Calculations on Ag2ZrCl6 (R-3) (+2% biaxial strain in the (0001) plane) with M08-SO yield a calculated smallest direct gap of 7.170 eV.
With GW (G0W0@PBE), we obtain for ZnO (F-43m) a calculated smallest direct gap of 1.797 eV. Experiment gives it a band gap of 3.27 eV (zinc blende).
With hybrid DFT (HSE06), we obtain for MgTiIrIn (F-43m) a calculated smallest direct gap of 1.653 eV.
With M11-L, we obtain for LiCaP (P63/mmc) a calculated smallest direct gap of 2.004 eV.
With TASK, we obtain for rhombohedral cesium niobate (#160) (in the TlNbO3 lattice) a calculated smallest direct gap of 4.075 eV.
Calculations on tetragonal discandium carbide (#141) with hybrid DFT (HSE06) (remark: doubtful) yield a calculated smallest direct gap of 0.767 eV.
Calculations on MoW3Se8 (P-6m2) with hybrid DFT (HSE06) yield a calculated smallest direct gap of 1.906 eV.
With TASK, we obtain for monoclinic LaO10Pd4Y3 (#6) a calculated smallest direct gap of 1.778 eV.
With hybrid DFT (HSE06), we obtain for trigonal Mg3O4Zn (#156) (+2% [0001] uniaxial strain, lateral dimensions fixed) a calculated smallest direct gap of 3.637 eV.
With DFT (r2SCAN), we obtain for GaVO4 (Cmcm) a calculated smallest direct gap of 3.608 eV.
With LAK, we obtain for tetragonal Al4As4BSb (#119) a calculated smallest direct gap of 0.844 eV.
Calculations on Ca4Bi6O13 (Amm2) with DFT (LDA) yield a calculated smallest direct gap of 1.892 eV. In experiments on it, the band gap is 2.82 eV (powder, diffuse reflectance).
With DFT (r2SCAN), we obtain for Ag3TiF7 (R3m) (+2% uniaxial strain along [11-20]) a calculated smallest direct gap of 2.032 eV.
With TASK, we obtain for tetragonal BaBi4Cs4Sr3 (#121) a calculated smallest direct gap of 2.577 eV.
Calculations on tetragonal Na2Rb2SeTe (#99) with r2SCAN0 yield a calculated smallest direct gap of 3.743 eV.
Calculations on cubic tungsten dinitride (#227) (+1.2% (001) biaxial strain) with DFT (r2SCAN) yield a calculated smallest direct gap of 0.879 eV.
Calculations on monoclinic Br2CdFTl (#11) with Hartree-Fock yield a calculated smallest direct gap of 10.27 eV.
Calculations on monoclinic BiGe2SbSe5 (#8) (+1% [100] uniaxial strain, lateral dimensions fixed) with GW (G0W0@HSE06) yield a calculated smallest direct gap of 0.609 eV.
Calculations on triclinic BeGe2PSb3Zn (#1) (in the BeZnSi2Sb3P lattice) with hybrid DFT (HSE06) yield a calculated smallest direct gap of 1.000 eV.
With GW (G0W0@PBEsol), we obtain for NaSrP (P-62m) (on the lattice of NaBaP) a calculated smallest direct gap of 1.644 eV.
Calculations on monoclinic AgCuGa2STe3 (#8) (+3% (001) biaxial strain) with hybrid DFT (HSE06) yield a calculated smallest direct gap of 0.447 eV.
With AM05, we obtain for Sr2TaNbO7 (Cm) a calculated smallest direct gap of 4.411 eV.
With DD-r2SCANH, we obtain for monoclinic As2AuCs4Cu (#12) (under an applied pressure of 4 GPa) a calculated smallest direct gap of 1.774 eV.
With GLLB-SC, we obtain for orthorhombic K2Na2Te4Ti (#21) a calculated smallest direct gap of 2.372 eV.